* triclinic O2Sc (P-1, #2), ε_[001] = +1%, uniaxial: HSE03 average DOS within approximately ±0.2 eV of the Fermi level 0.142 states/eV per atom, elastic strain energy 0.372 meV atom⁻¹, uniaxial stress (+ tensile, − compressive) 1.076 GPa
* orthorhombic PtTe2 (Pnnm, #58): optB86b-vdW average DOS within approximately ±0.2 eV of the Fermi level 0.642 states/eV per atom
* ramsdellite O2Ti (Pnma, #62), fixed ZrO2 cell: HSE06+BSE EB of the lowest-lying direct exciton 0.529 eV, energy of the first bright exciton 3.998 eV, refractive index at λ = 589 nm from the Bethe–Salpeter equation 2.588; vs expt.: O2Ti (P42/mnm): exciton binding 0.004 eV (by wavelength-modulated optical absorption, on a single crystal); unstrained O2Ti (anatase, I41/amd): refractive index 2.5
* rhombohedral BaCuSiZn (R3m, #160): GGA-PBEsol elastic stiffness c13 29.22 GPa, elastic stiffness c33 79.14 GPa, elastic stiffness c44 20.42 GPa, free-carrier plasma energy averaged over all directions 4.342 eV, Drude ħω_p (ab-plane component) 4.921 eV, intraband plasma energy for polarisation parallel to the c axis 2.853 eV
* trigonal Nb3SSe7W (P3m1, #156): HSE06+D3(BJ) average DOS within approximately ±0.4 eV of the Fermi level 0.448 states/eV per atom
* Ca2La4In2SO (I4/mmm): SG4 average DOS within approximately ±0.4 eV of the Fermi level 0.608 states/eV per atom
* orthorhombic CrMgO4 (Cmcm, #63): r²SCAN (remark: without LO-TO splitting) maximum zone-center phonon frequency (no LO-TO splitting) 1016 1/cm
* HfRuI4Br2 (C2/m): rVV10 hole conductivity effective mass (directional harmonic mean) 4.367 m_0, modulus of rigidity (Hill average) 10.06 GPa, Young's modulus (Voigt–Reuss–Hill average) 25.32 GPa, highest zone-center phonon frequency of the computed cell 219.9 1/cm, polycrystalline Poisson's ratio ν (Hill average) 0.258
* V2B (I4/mcm): GGA-PBEsol Debye temperature ΘD from the average sound velocity 874.5 K
* FeSi-type AlPt: r2SCAN-L atomic volume 14.7 Å³ per atom
* tetragonal HgS2Zn (P-4m2, #115): HSE calculated band gap 1.39 eV
* rhombohedral BaF6V (R-3m, #166): MACE-MPA-0 (machine-learned potential) (remark: doubtful: the cell is unstable against strain in DFT) modulus of rigidity (Hill average) 17.35 GPa, Young's modulus (Voigt–Reuss–Hill average) 45.97 GPa, elastic stiffness c11 69.94 GPa, elastic stiffness c12 40.88 GPa, elastic stiffness c13 23.05 GPa, elastic stiffness c33 79.03 GPa
* 8H-ZnS (P63mc), -0.8% biaxial strain in the (11-20) plane: DD-RSH-CAM calculated band gap 4.10 eV; vs expt.: unstrained ZnS (8H, P63mc): band gap 3.83 eV
* monoclinic Hf2S6Zr (Cm, #8): r²SCAN D_calc 5.189 g/cm3, mean nearest-neighbour distance 2.526 Å, cell parameter a 18.75 Å, unit-cell parameter b 3.691 Å, c lattice constant 5.926 Å, cell angle beta (conventional cell) 90.48 degrees
* Pt5Cu4 (I4/mmm): r²SCAN D_calc 16.46 g/cm3, mean nearest-neighbour distance 2.663 Å, cell parameter a 8.113 Å, c lattice constant 3.768 Å, average of the 12 shortest interatomic distances from the Pt site 2.697 Å
* Ba3Fe2PbO9 (P-3m1): GGA-PBEsol (remark: not the ground state) atomic volume 13.1 Å³ per atom
* monoclinic Ca2MgN2 (C2/m, #12), biaxially strained by +0.5% in the (001) plane: HSE first-shell Ca bond distance (max.) 3.041 Å, strain perpendicular to the (001) plane -0.258 %
* orthorhombic Ca2S2Te2Th (Cmmm, #65): WC calculated band gap 0.73 eV
* tetragonal InNbTi (I4mm, #107): mBEEF calculated band gap 0.00 eV
* triclinic CsS2SnTe (P1, #1): HSE calculated lowest direct bandgap 2.148 eV
* Rb4HFBr2 (P2/m): GGA-PBEsol (remark: doubtful) hole conductivity effective mass (directional harmonic mean) 2.527 m_0
* BaAg2Se2 (P-3m1): DD-r2SCANH calculated band gap 1.90 eV
* rhombohedral CdPb4STe4 (R3m, #160): HSE E_f -0.46 eV per atom
* rhombohedral Mg2Pb2S5Sn (R3m, #160): GGA-PBEsol E_f -0.86 eV per atom
* rhombohedral PtRu3Y2 (R-3m, #166): r²SCAN (remark: without LO-TO splitting) maximum zone-center phonon frequency (no LO-TO splitting) 248 1/cm
* SeZn, biaxially strained by +2% in the (110) plane: Stillinger-Weber (force field) atomic volume 23.3 Å³ per atom; vs expt.: unstrained SeZn (F-43m): volume 22.55 Å³/atom (diffraction)
* tetragonal Cd2Sn2Sr (I4/mmm, #139): MS-B86bl (remark: doubtful: it includes the strain energy of another functional's geometry) E_f -0.35 eV per atom
* tetragonal As4B3Sc (P-4m2, #115): PET-MAD-S 1.6 (machine-learned potential) atomic volume 16.3 Å³ per atom
* orthorhombic Ca2NiPdZn (Imm2, #44), at 20 GPa: HSE12 average DOS within approximately ±0.2 eV of the Fermi level 0.312 states/eV per atom
* cubic CuI (F-43m, #216), fixed CuAt cell: HSE (remark: without LO-TO splitting) maximum zone-center phonon frequency (no LO-TO splitting) 85 1/cm; vs expt.: unstrained CuI (F-43m): highest zone-centre phonon 133 cm⁻¹ (single crystal, 80 K, Raman)
* tetragonal CaCu2Ti (P4/mmm, #123): MACE-MPA-0 (machine-learned potential) (remark: without LO-TO splitting) maximum zone-center phonon frequency (no LO-TO splitting) 195 1/cm
* monoclinic HgNi4Sb (C2/m, #12): GGA-PBEsol E_f 0.04 eV per atom